SevenNet-l3i5 (machine-learned potential) run on AsO7SbSi [P6_3], at p = 20 GPa finished: volume = 11.2 Å3/atom
MACE-MPA-0 (machine-learned potential) run on S4SnSr2 [Ama2], -2.4% equibiaxial strain in (010) finished: energy difference ΔE with respect to the unstrained lattice = 7.878 meV per atom, mean in-plane stress (negative in compression) = -1.983 GPa
PBEsol run on Hf2S8SnTi, nanosheet, uniaxial strain εyy = +0.5%, y in-plane and ⊥ shortest lattice vector finished: in-plane transverse strain = -0.091 %
rev-vdW-DF2 run on MoReSe4 [P-6m2], at p = 6 GPa finished: N(E) within ~0.2 eV of EF = 0.528 states/eV per atom
MACE-MPA-0 (machine-learned potential) run on ClITl2 [Amm2] (remark: without LO-TO splitting) finished: maximum zone-center phonon frequency (no LO-TO splitting) = 118 cm^-1
PBEsol run on RuW [Imma] finished: volume = 14.6 Å3/atom
r2SCAN+rVV10 run on AsCe2N2 [I4/mmm], at p = 2 GPa finished: calculated Eg = 0.00 eV
SCAN run on Pb4SSe3 [Imma] (remark: doubtful: it includes the strain energy of another functional's geometry) finished: formation energy = -0.64 eV per atom
PBEsol run on AlAs2Ga2P [I-4m2] finished: lowest zone-centre optic mode frequency (negative when imaginary) = 76.64 cm^-1
MACE-MPA-0 (machine-learned potential) run on TiV [I41/amd] finished: stiffness matrix element C44 = 15.77 GPa, polycrystalline Poisson's ratio ν (Hill average) = 0.423, polycrystalline P-wave velocity = 4.728 km/s, vt (polycrystal) = 1.727 km/s, Debye temperature ΘD from the average sound velocity = 237.3 K [experiment: TiV (alloy, Im-3m): Debye temperature = 262 K (calorimetric, low-temperature specific heat)]
optB88-vdW run on NbS3TeW [Pm], -1% equibiaxial strain in (001) finished: calculated Eg = 0.00 eV
PBE run on Al3V [I4/mmm], at the lattice parameters of TiAl3 finished: N(E) within ~0.2 eV of EF = 0.236 states/eV per atom, mean Fermi velocity ⟨vF⟩ = 2.042 10⁵ m/s